Calculated properties

AM05 gives alpha-zirconium a density of states within about 0.4 eV of the Fermi level of 1.080 states/eV per atom. PBE+D3(BJ) predicts that Sn₃HfSe₄S₄ [Pm] ((4+4) SL) has a mean distance from S to its 3 nearest neighbours of 2.591 Å and a mean distance from Se to its 3 nearest neighbours of 2.707 Å. PBE0@PBE predicts that Sb₂SSeI₂ [Pmn2₁] has a calculated band gap of 2.74 eV. DFT-PBE gives InAlGa₂N₂As₂ [P3m1] ((1+1) SL) a density of 5.178 g/cm³, a mean distance to the nearest neighbour of 2.175 Å, a lattice constant a of 3.671 Å, a lattice constant c of 12.62 Å, a mean distance from Al to its nearest neighbour of 1.904 Å and a mean distance from In to its nearest neighbour of 2.165 Å. DFT-PBEsol gives Ni₂Co₂Si₃Ge [Pm] (remark: doubtful: it includes the strain energy of another functional's geometry) a formation energy of -0.53 eV/atom. DFT-r2SCAN gives ordered Na₀.₅Li₀.₅Te [P3m1] a formation energy of -0.81 eV/atom. r2SCAN+D3(BJ) gives a freestanding sheet of GaInSeTe (180°-twisted bilayer, Te-on-Se stacking) a binding energy of the two layers of 0.152 J/m². r2SCAN+rVV10 gives a freestanding sheet of BiSbSeTe₂ (180°-twisted bilayer, Te-on-Se stacking) a calculated smallest direct gap of 0.727 eV. PET-OMat-S (machine-learned potential) gives the titanium molybdenum nitride TiMoN₂ [P6̄m2] a volume of 9.9 Å³/atom. PET-OMat-S+D3(BJ) (machine-learned potential) predicts that a freestanding sheet of ordered GaSe₀.₅S₀.₅ (parallel bilayer, S-on-Ga stacking) has a binding energy of the two layers of 0.288 J/m². DFT-PBEsol predicts that Sn₂GeSiO₈ [Cmmm] has a hole mass (harmonic mean over directions) of 1.364 m_e. DFT-PBEsol gives ordered Mg₀.₅Zn₀.₅Se [Pmc2₁] ((3+3) SL) a density of 4.246 g/cm³, a mean distance to the nearest neighbour of 2.483 Å, a lattice constant a of 12.40 Å, a lattice constant b of 7.062 Å, a lattice constant c of 6.636 Å and a mean distance from Zn to its 4 nearest neighbours of 2.454 Å. DFT-PBEsol predicts that a freestanding sheet of molybdenum(IV) selenide (MoSe₂) (parallel bilayer, Se-on-Mo stacking) (remark: doubtful) has an ionization energy of 5.09 eV. WC gives InNb3 [Pm-3n] a calculated band gap of 0.00 eV. In the lab, it shows a band gap of 0 eV (a metal, no gap). DFT-PBEsol predicts that the yttrium germanide YGe₂ [P6/mmm] has a volume of 20.9 Å³/atom. LAK gives MnP-type palladium monogermanide [Pnma] a calculated band gap of 0.00 eV. DFT-r2SCAN predicts that intermetallic Re₃Ir [I4/mmm] has a density of states within about 0.4 eV of the Fermi level of 0.725 states/eV per atom. PET-OMat-S (machine-learned potential) gives the hafnium chromium nitride HfCrN₂ [P3̄m1] a shear modulus (Hill average) of 122.8 GPa, a Young's modulus (Hill average) of 311.3 GPa, an elastic constant C11 of 371.1 GPa, an elastic constant C12 of 94.81 GPa, an elastic constant C13 of 159.4 GPa and an elastic constant C33 of 474.2 GPa. r2SCAN+rVV10 gives the lithium magnesium arsenide LiMgAs [P4/nmm] (remark: doubtful: it includes the strain energy of another functional's geometry) a formation energy of -0.79 eV/atom. HSEsol predicts that cesium thallium trichloride (CsTlCl₃) [Fm3̄m] has a calculated band gap of 1.67 eV. As measured, CsTlCl3 (perovskite) has an optical gap of 2.5 eV (approximate value). DFT-PBEsol gives the yttrium tantalum niobium oxide Y₂TaNbO₈ [P4̄m2] ((2+2) SL) a density of 5.532 g/cm³, a mean distance to the nearest neighbour of 2.007 Å, a lattice constant a of 3.988 Å, a lattice constant c of 21.88 Å, a mean distance from Nb to its 6 nearest neighbours of 1.993 Å and a mean distance from Ta to its 6 nearest neighbours of 1.998 Å. DFT-PBEsol gives the potassium tin antimonide KSnSb [P6₃mc] a volume of 35.8 Å³/atom. Experiment gives it a volume of 35.89 Å³/atom (diffraction). AM05 gives Bi₂SnInCu₂Pd₂ [P3m1] ((1+1) SL) a calculated band gap of 0.00 eV. GLLB-SC predicts that Mo2W2SeTe7 [Pm] (1 + 1 superlattice) has a hole mass (harmonic mean over directions) of 0.537 m_e. r2SCAN+D3(BJ) gives the rubidium copper sulfide RbCuS₂ [Cmcm] (remark: doubtful: it includes the strain energy of another functional's geometry) a formation energy of -0.70 eV/atom. MACE-MPA-0 (machine-learned potential) gives intermetallic Ti₂AgLi [P4mm] a formation energy of -0.04 eV/atom. DFT-HSE06 gives W2SSe3 [P-3m1] a calculated band gap of 1.09 eV. DFT (LDA) predicts that a freestanding sheet of tungsten(IV) sulfide (WS₂) (2L, θ = 180°, S atop S) has an electron affinity of 4.08 eV. DFT-PBE gives a sheet of PbSb2Te4 (two layers, parallel, Te over a deeper Te) an ionization energy of 4.75 eV. rVV10 predicts that Ge₄S₂TeSe [Pm] ((1+1) SL) has a calculated band gap of 0.80 eV. MACE-MPA-0 (machine-learned potential) predicts that intermetallic NiAgCu₂Al₂ [P4mm] ((2+2) SL) has a volume of 13.4 Å³/atom. revPBE predicts that calcium dichloride (CaCl₂) [Fm3̄m] has a volume of 26.7 Å³/atom. In experiments on CaCl2 (Pnnm), the volume is 28.09 Å³/atom (diffraction).